[WC] gray antimony (Sb), -2.25% uniaxial strain along [1-100] (remark: doubtful): density of states within about 0.2 eV of the Fermi level = 0.090 states/eV per atom
[r2SCAN meta-GGA] AuInO (space group Cmme, #67), at 6 GPa: volume = 18.1 Å³ per atom
[PET-OMat-S (machine-learned potential)] BaHfO6Ti2 (space group R32, #155), at 9 GPa: volume = 11.9 Å³ per atom
[DFT-LDA] sodium disilicate (space group P4/mmm, #123), +1% biaxial strain in the (100) plane: volume = 9.3 Å³ per atom; vs experiment: unstrained Na2Si2O5 (P21/c): volume = 12.80 Å³/atom (diffraction)
[DFT (PBE)] silver phosphate (space group C2/c, #15): hole mass (harmonic mean over directions) = 1.607 m_e
[DFT (PBEsol)] Li2NiIn (space group F-43m), +1.2% biaxial strain in the (111) plane: lattice constant a = 6.158 Å, density = 5.330 g/cm³, mean distance to the nearest neighbour = 2.629 Å, shortest distance from Ni to its first shell of neighbours = 2.623 Å, longest distance from Ni to its first shell of neighbours = 2.681 Å, strain normal to the (111) plane = -0.532 %
[mBJ] BiGaO3 (space group I4/mcm, #140), on the lattice of BiAlO3: calculated band gap = 2.53 eV
[r2SCAN meta-GGA] Li4Mn3Nb3O16Te2 (space group Cm, #8), +1.2% uniaxial strain along [010] (remark: not the ground state): longest distance from Mn to its first shell of neighbours = 2.284 Å, mean transverse strain = -0.360 %
[DFT (PBEsol)] CSi3 (space group P3m1), +1.8% shear strain between [0001] and [1-100]: mean distance to the nearest neighbour = 2.019 Å, shortest distance from C to its first shell of neighbours = 1.914 Å, longest distance from C to its first shell of neighbours = 2.016 Å
[PET-OMat-S (machine-learned potential)] GeHfRh (space group P-62m, #189), -2% biaxial strain in the (0001) plane: volume = 16.3 Å³ per atom
[DFT (PBEsol)] Fe4Ni (space group Fmmm, #69), -2% biaxial strain in the (001) plane: magnetic moment = 1.85 μB per atom; vs experiment: unstrained Fe0.8Ni0.2 (alloy): saturation moment per atom = 2.22 μB
[DFT-LDA] Zn3InGaO6 (space group R3m), +1.2% biaxial strain in the (0001) plane: hole mass (harmonic mean over directions) = 1.023 m_e, energy relative to the unstrained cell = 2.806 meV/atom, mean in-plane stress, positive in tension = 3.201 GPa
[DFT (PBEsol)] LiLu2Pt (space group Fm-3m, #225): volume = 19.6 Å³ per atom
[DFT (PBEsol)] BaClP (space group Cc, #9), -1% biaxial strain in the (001) plane: volume = 29.2 Å³ per atom
[AM05] BiLi2NbO6 (space group R3, #146): electron effective mass = 0.63 electron masses
[PET-OMat-S (machine-learned potential)] ScAl3N4 (space group Cm), -1% biaxial strain in the (100) plane: energy relative to the unstrained cell = 2.254 meV/atom, mean in-plane stress, positive in tension = -3.244 GPa
[r2SCAN+D3(BJ)] HfZrSe2Te2 (space group P2/m), +2.4% uniaxial strain along [001]: volume = 28.8 Å³ per atom
[HSE03] Ge3NaP3 (space group Pmc21, #26): calculated smallest direct gap = 1.869 eV
[PBE+D3(BJ)] GaIn3S2Se2 (space group P3m1, #156), -3.6% biaxial strain in the (0001) plane: strain normal to the (0001) plane = 2.068 %
[CHGNet 0.3.0+D3(BJ) (machine-learned potential)] In4Ga4SSe7 (space group Pm), -2.4% uniaxial strain along [010]: energy relative to the unstrained cell = 1.171 meV/atom, uniaxial stress, positive in tension = -0.626 GPa
[rev-vdW-DF2] LaIn3 (space group Pm-3m): volume = 27.3 Å³ per atom
[DFT (PBE)] NiSn2Zn (space group P-3m1, #164), -3% biaxial strain in the (0001) plane, other dimensions held (remark: doubtful): energy relative to the unstrained cell = 21.64 meV/atom
[r2SCAN meta-GGA] As2Ga4PSb (space group Cm, #8): formation energy = -0.38 eV per atom
[HSE06 hybrid DFT] molybdenum sulfide selenide (space group P-3m1, #164), +3.6% biaxial strain in the (0001) plane (remark: doubtful: the step to a band edge, which was taken from another method's bands, may not hold here): calculated band gap = 0.78 eV; vs experiment: MoSeS (P3m1): optical gap = 1.78 eV (film, 1 layer, 0 K, photoluminescence of the neutral exciton)